DD-r2SCANH predicts that AuAlSe2O8 (space group #12) has a calculated minimum direct band gap of 5.128 eV.
evGW0@PBEsol predicts that the cesium lithium bismuth bromide Cs2LiBiBr6 (space group #225) has a calculated minimum direct band gap of 5.043 eV.
HSE06+D3 gives ordered In0.5Ga0.5Se0.5Te0.5 (space group #156) (-1% biaxial strain in the (0001) plane) a lowest ω_opt(Γ) (< 0 if imaginary) of 10.23 1/cm.
M06-SX gives the silver rhodium sulfide AgRhS2 (space group #166) a calculated minimum direct band gap of 2.662 eV.
PBEsol predicts that the Y-Sc-Zn compound YScZn2 (space group #123) has a mean ρ_0 × λ over crystal directions of 13.88 10⁻¹⁶ Ω m², a basal-plane resistivity scaling figure of merit (ρ_0λ) of 11.50 10⁻¹⁶ Ω m², an isotropic Poisson ratio (VRH) of 0.272, a longitudinal sound velocity v_l (polycrystalline) of 4.800 km s⁻¹, a transverse acoustic velocity v_T in polycrystalline form of 2.684 km s⁻¹ and an elastic Debye temperature θ_D of 328.5 K.
PET-MAD-S 1.6 (machine-learned potential) predicts that B5P2As2Sb (space group #160) has an E_form of -0.09 eV per atom.
HSE06 gives ordered In0.5Ga0.5P0.25As0.75 (space group #25) an E_form of -0.39 eV per atom.
r²SCAN gives CdZnSe2 (space group R3m) (+2% biaxial strain in the (0001) plane) a strain energy per atom of 5.811 meV per atom and a mean biaxial stress (tension positive) of 1.875 GPa.
LDA predicts that BiSbNb2O8 (space group #2) has an electron band mass of 1.56 m_e.
r2SCAN+D3(BJ) gives 3R-MoSSe (at 4 GPa) a lowest ω_opt(Γ) (< 0 if imaginary) of 216.7 1/cm.
HSE06 gives Zn3CdSSeTe2 (space group Cm) an E_form of -0.71 eV per atom.
HISS gives ordered Mg0.25Hg0.25Zn0.5Se (space group #115) an elastic stiffness constant C13 of 50.59 GPa, an elastic stiffness constant C33 of 80.46 GPa, an elastic stiffness constant C44 of 32.11 GPa, an isotropic Poisson ratio (VRH) of 0.328, a longitudinal sound velocity v_l (polycrystalline) of 4.046 km s⁻¹ and a transverse acoustic velocity v_T in polycrystalline form of 2.050 km s⁻¹.
Stillinger-Weber (force field) predicts that zinc-blende ZnS (space group F-43m) (+1.5% shear strain between [110] and [001]) has a strain energy per atom of 0.329 meV per atom and a shear stress of 0.362 GPa.
r2SCAN+D3(BJ)-ATM gives the hafnium zirconium titanium nitride HfZr4TiN6 (space group #99) a calculated energy gap of 0.00 eV.
PBE0@PBE predicts that ordered Si0.5Sn0.5 (space group #186) (at 2 GPa) has a calculated energy gap of 1.45 eV.
DD-RSH-CAM predicts that ordered Ge0.5Si0.5C (space group #187) has a calculated minimum direct band gap of 2.473 eV.
rVV10 gives BiSbSTe2 (space group #8) (+1% uniaxial strain along [010]) a strain energy per atom of 0.520 meV per atom and a σ (uniaxial, tension positive) of 0.522 GPa.
HSE06 predicts that the V-Ru compound VRu3 (space group #194) has a mean atomic volume of 13.2 A^3/atom.
HSE06+BSE predicts that the lithium oxide Li2O (space group #136) (+3% biaxial strain in the (001) plane) has an electron–hole binding energy of the lowest direct excitonic state of 0.688 eV, a lowest bright exciton energy of 4.033 eV and a refractive index at 589 nm including excitonic effects of 1.893. When unstrained Li2O (Fm-3m) is measured, the refractive index is 1.644 (at 589 nm, handbook value).
AM05 predicts that HfVN2 (space group I41/amd) (remark: not the ground state) has a calculated energy gap of 0.00 eV.
PET-OMAD-S (machine-learned potential) predicts that the rubidium lutetium oxide RbLuO2 (space group #194) has a lowest ω_opt(Γ) (< 0 if imaginary) of 51.27 1/cm.
PBEsol gives Nb6IrPt (space group Pm-3) an electronic density of states near the Fermi level (within about 0.4 eV) of 0.895 states/eV per atom, a G_Hill of 99.11 GPa, a VRH Young's modulus of 260.3 GPa, an ω_max(Γ) of the simulation cell of 281.7 1/cm, a mixing energy relative to Nb3Pt and Nb3Ir in the Pm-3n structure of -3.464 meV per atom and an isotropic Poisson ratio (VRH) of 0.313.
HISS gives the hafnium aluminum nitride Hf2AlN3 (space group #71) a mean atomic volume of 10.5 A^3/atom.
PET-OMat-S (machine-learned potential) predicts that ordered Ge0.4Si0.6 (space group #194) has a lowest ω_opt(Γ) (< 0 if imaginary) of -68.52 1/cm.